{"formula": "NbTiSiGe", "sg": "Pmmn", "xc": "PET-OMat-S (machine-learned potential)", "enthalpy of formation [eV per atom]": -0.4}
{"formula": "chromium silicon tritelluride", "sg": "R-3", "xc": "r²SCAN", "remark": "doubtful: it includes the strain energy of another functional's geometry", "enthalpy of formation [eV per atom]": -0.3}
{"formula": "Ni3Cu2Al5", "sg": "C2/m", "xc": "PBE", "enthalpy of formation [eV per atom]": -0.5}
{"formula": "ordered Hf0.5Ti0.5O2", "sg": "I4_1/amd", "xc": "PBEsol", "remark": "doubtful: it includes the strain energy of another functional's geometry", "enthalpy of formation [eV per atom]": -3.2, "experiment": "HfTiO4 (orthorhombic alpha-PbO2 type, disordered, Pbcn): formation enthalpy = -2034 kJ/mol (powder, 298 K, oxide-melt solution calorimetry with tabulated oxide enthalpies)"}
{"formula": "Zn2CdHg3Te6", "sg": "Cm", "xc": "MACE-MPA-0 (machine-learned potential)", "enthalpy of formation [eV per atom]": -0.3}
{"formula": "NbZrHf2Sr4O12", "sg": "I4/mmm", "xc": "revPBE", "remark": "doubtful: it includes the strain energy of another functional's geometry", "enthalpy of formation [eV per atom]": -3.2}
{"formula": "Cr3AlCd2S8", "sg": "R-3m", "xc": "PBE", "enthalpy of formation [eV per atom]": -0.8}
{"formula": "AlGa2Li3SO5", "sg": "P1", "xc": "PBE+D3(BJ)", "remark": "doubtful: it includes the strain energy of another functional's geometry", "enthalpy of formation [eV per atom]": -2.0}
{"formula": "Ti2ZrCN2", "sg": "I4/mmm", "xc": "r²SCAN", "enthalpy of formation [eV per atom]": -1.6}
{"formula": "LuYIr6B2C2", "sg": "P-6m2", "xc": "PBE", "enthalpy of formation [eV per atom]": -0.3}
{"formula": "Cr3TiCu2S8", "sg": "R-3m", "xc": "PBEsol", "enthalpy of formation [eV per atom]": -0.8}
{"formula": "In2GaTe4", "sg": "P3m1", "case": "sheet, 1 layer", "xc": "PBE+D3(BJ)", "enthalpy of formation [eV per atom]": -0.1}